At the GGA-PBE level, H$_4$CoO$_2$BrCl (space group Cm, no. 8) (spins ferromagnetic) shows a net magnetization of 0.33 μ_B/atom.
At the GGA-PBE level, MnFe$_2$Ni$_3$ (space group Pmma, no. 51) (+1.5% uniaxial strain along [001], other dimensions held) shows a net magnetization of 1.60 μ_B/atom.
According to r²SCAN, MnAl$_2$O$_4$ spinel (-2.4% biaxial strain in the (001) plane, other dimensions held) has a net magnetization of 0.00 μ_B/atom.
At the rev-vdW-DF2 level, BiFeO$_3$ (space group P4mm, no. 99) (+2% biaxial strain in the (001) plane) shows a net magnetization of 0.00 μ_B/atom. In experiments on BiFeO3 (perovskite), the saturation moment per atom is 0.01 μB (in a saturating field, 5 K, weak ferromagnetism of canted antiferromagnet, epitaxial film, SQUID magnetometry).
According to GGA-PBE, Ni$_4$TiGeO$_8$ (space group F-43m, no. 216) (+2.25% biaxial strain in the (111) plane) has a net magnetization of 0.57 μ_B/atom.
At the vdW-DF-cx level, Fe$_5$Co$_2$PdNi$_2$ (space group P4/mmm, no. 123) (at 2 GPa) shows a net magnetization of 1.87 μ_B/atom.
At the LDA+U level, CoCl2 (space group C2/m) (remark: not the ground state) shows a net magnetization of 0.00 μ_B/atom.
At the r²SCAN level, LaCrGe$_3$ (space group P6$_3$/mmc, no. 194) (+3% biaxial strain in the (10-10) plane) shows a net magnetization of 0.38 μ_B/atom. As measured, unstrained LaCrGe3 (hexagonal, P63/mmc) has a saturation moment per atom of 0.25 μB.
According to GGA-PBEsol, K2NiF4 (space group I4/mmm) has a net magnetization of 0.29 μ_B/atom.
According to GGA-PBEsol, La3Mn3Al2C2 (space group P-4m2) has a net magnetization of 0.70 μ_B/atom.
According to GGA-PBE, FePb$_2$TaO$_6$ (space group Pmm2, no. 25) has a net magnetization of 0.43 μ_B/atom.
At the GGA-PBE level, B2 CoFe (-2% biaxial strain in the (001) plane) shows a net magnetization of 2.25 μ_B/atom. When unstrained CoFe (CsCl type (B2), Pm-3m) is measured, the saturation moment per atom is 2.35 μB (atomically ordered).
According to HSEsol, NbMoO$_5$ (space group Amm2, no. 38) (at 4 GPa) has a net magnetization of 0.10 μ_B/atom.
According to GGA-PBE, Fe$_5$NiO$_8$ (space group R-3m, no. 166) (+1.5% biaxial strain in the (10-10) plane) (remark: not the ground state; doubtful) has a net magnetization of 0.71 μ_B/atom.
According to GGA-PBE, Fe6CoPt (space group P4/mmm) (-3.6% uniaxial strain along [110]) has a net magnetization of 2.28 μ_B/atom.
According to GGA-PBEsol, Co2PtNi (space group C2/m) (+1.2% biaxial strain in the (001) plane) has a net magnetization of 1.10 μ_B/atom.
At the RPBE level, fcc Ni (-1.5% uniaxial strain along [110]) shows a net magnetization of 0.66 μ_B/atom. Experiment gives unstrained Ni (Fm-3m) a saturation moment per atom of 0.606 μB (at absolute zero).
At the WC level, Cu$_2$MnSn (space group Cmcm, no. 63) shows a net magnetization of 0.88 μ_B/atom. Experiment gives Cu2MnSn (L2_1, Fm-3m) a saturation moment per atom of 1.03 μB.
According to r²SCAN, La2FeSiO6 (space group P-1) has a net magnetization of 0.00 μ_B/atom.
According to RPBE, L12 Fe3Pt (space group Pm-3m) has a net magnetization of 2.15 μ_B/atom. Measurements on Fe3Pt (Pm-3m) find a saturation moment per atom of 2.24 μB (Cu3Au type, 0 K, ordered state).
According to GGA-PBE, Fe$_2$CS (space group Pmc2$_1$, no. 26) has a net magnetization of 0.18 μ_B/atom.
According to RPBE, La2FeAlO6 (space group P4/mmm) has a net magnetization of 0.36 μ_B/atom.
At the GGA-PBE level, Fe$_3$PtCo$_2$ (space group P4/mmm, no. 123) shows a net magnetization of 2.02 μ_B/atom.
According to HSE03, VAsF (space group Cmmm) has a net magnetization of 0.00 μ_B/atom.
At the r²SCAN level, MgNd (space group P4/mmm) shows a net magnetization of 0.00 μ_B/atom.
According to GGA-PBE, Mn2PtNi5 (space group Cmmm) (+2% uniaxial strain along [100]) has a net magnetization of 1.15 μ_B/atom.
According to LDA+U, MnPTe$_3$ (space group C2, no. 5) has a net magnetization of 0.02 μ_B/atom.
According to GGA-PBE, MnFe$_2$Pt$_2$Ni$_7$ (space group Pmmm, no. 47) (-1% uniaxial strain along [001]) has a net magnetization of 1.20 μ_B/atom.
According to GGA-PBE, MnCd3O4 (space group P4/mmm) has a net magnetization of 0.00 μ_B/atom.
According to GGA-PBE, ordered MnS$_{0.5}$Te$_{0.5}$ (space group Cm, no. 8) (on the lattice of Cd2STe) has a net magnetization of 2.50 μ_B/atom.
According to WC, layered LiNiO$_2$ (+3.6% biaxial strain in the (0001) plane) has a net magnetization of 0.25 μ_B/atom.
According to HSEsol, NaMnAs (space group P4/nmm, no. 129) has a net magnetization of 0.00 μ_B/atom.